With r2SCAN, we obtain for ZnAgSr (space group Imm2) a formation energy from the elements of -0.27 eV per atom.

With r2SCAN, we obtain for BiHfZn (space group P4/nmm) a formation energy from the elements of -0.21 eV per atom.

Calculations on GaNi2Y2 (space group Immm) with PBEsol yield a lowest Γ-point phonon frequency excluding acoustic modes (imaginary reported as negative) of 127.9 cm^-1.

With revTPSS, we obtain for AlCuCo2 (space group Fm-3m) (fixed Rh2CuAl cell) a DOS within ~0.2 eV of EF of 1.407 states/eV per atom, a mean Fermi velocity ⟨vF⟩ of 2.311 10⁵ m/s, an electron spin polarization in an energy window around EF of -61.69 % and a maximum local spin moment of 1.087 μ_B.

Calculations on Ca2C3 (space group C2/m) with r2SCAN yield a formation energy from the elements of -0.35 eV per atom.

Calculations on ThMg2S4 (space group Cmmm) with SevenNet-l3i5 (machine-learned potential) yield a volume per atom of 23.0 Å3/atom.

With MACE-MPA-0 (machine-learned potential), we obtain for BiInCdMg (space group Pmmm) (uniaxial [001] strain of -2.4%, laterally clamped) (remark: doubtful: it relaxed to a cell whose proportions differ from the given one's by over 8%; without LO-TO splitting) a maximum zone-center phonon frequency (no LO-TO splitting) of 159 cm^-1.

With optB88-vdW, we obtain for alpha-Bi2O3 (space group P21/c) (+1.6% (001) biaxial strain, out-of-plane dimension fixed) a calculated band gap of 2.36 eV. Measurements on unstrained Bi2O3 (α, monoclinic, P21/c) find a band gap of 2.8 eV.

Calculations on RuLaSrBaO6 (space group R3) (under uniaxial strain of +3% in the [11-20] direction) with PBEsol (remark: not the ground state) yield a lowest Γ-point phonon frequency excluding acoustic modes (imaginary reported as negative) of 57.87 cm^-1.

With r2SCAN, we obtain for ZrHfPb2O6 (space group P1) (remark: doubtful: the cells may differ in a second way, such as a distortion that only some of them made, so their differences needn't come from the stated change) a calculated band gap of 3.13 eV.

Calculations on AlInPSb (space group Pmm2) (under an applied pressure of 2 GPa) with B3PW91 yield a calculated minimum vertical band gap of 1.346 eV.

With HSE12s, we obtain for ZrIr2Zn (space group P4/mmm) (+1.5% biaxial strain in the (110) plane) a lowest Γ-point phonon frequency excluding acoustic modes (imaginary reported as negative) of 129.6 cm^-1.

Calculations on GaPdRhMg (space group F-43m) with r2SCAN+SOC yield a formation energy from the elements of -0.72 eV per atom.

With HSE06, we obtain for Na2S (space group P42/mnm) a length of lattice vector a of 6.117 Å, a unit-cell parameter c of 4.389 Å, a calculated density of 1.578 g/cc and an average nearest-neighbor distance ⟨dNN⟩ of 2.699 Å. Experimentally, Na2S (Fm-3m) has a density of 1.856 g/cm³ (293 K).

With optB88-vdW, we obtain for NbSiSb (space group P4/nmm) a lowest Γ-point phonon frequency excluding acoustic modes (imaginary reported as negative) of 96.61 cm^-1.

Calculations on chalcopyrite AlAgS2 with HSE06 yield a formation energy from the elements of -0.91 eV per atom.

Calculations on Cu4PtSr (space group P-6m2) with HSE06 yield a formation energy from the elements of -0.28 eV per atom.

With r2SCAN, we obtain for TlAgTe2 (space group C2/m) a volume per atom of 28.4 Å3/atom. In the lab, TlAgTe2 (I-4m2) shows a volume of 29.23 Å³/atom (diffraction).

With PBEsol+DMFT, we obtain for Nb2AlLuO8 (space group Cm) (fixed LuGaNb2O8 cell) a maximum dynamically screened moment of a d shell in the paramagnetic state of 0.000 μ_B and a max. d-shell μ_inst of 1.375 μ_B.

Calculations on AlCdPSe (space group R3m) with LDA yield a directional harmonic mean hole mass ⟨1/mh*⟩⁻¹ of 0.278 m0.

Calculations on Au4Si (space group I-42m) (under uniaxial strain of -4.5% in the [110] direction) with PBEsol yield a volume per atom of 17.4 Å3/atom.

With PET-MAD-S 1.6 (machine-learned potential), we obtain for ZnFr2Te2 (space group Ibam) a Voigt–Reuss–Hill shear modulus of 8.34 GPa, a Young's modulus (Voigt–Reuss–Hill average) of 20.24 GPa, a Poisson's ratio (Voigt–Reuss–Hill average) of 0.214, an isotropic aggregate VP of 2.019 km s⁻¹, a transverse acoustic velocity vT in polycrystalline form of 1.218 km s⁻¹ and a Debye temperature from elastic constants of 112.5 K.

With r2SCAN+D3(BJ), we obtain for Th2HfO3I6 (space group Cm) a formation energy from the elements of -2.45 eV per atom.

Calculations on Pb2MgSe3 (space group P-3m1) with PBEsol (remark: doubtful: the gap is so narrow that the bands may be inverted) yield a directional harmonic mean hole mass ⟨1/mh*⟩⁻¹ of 0.163 m0.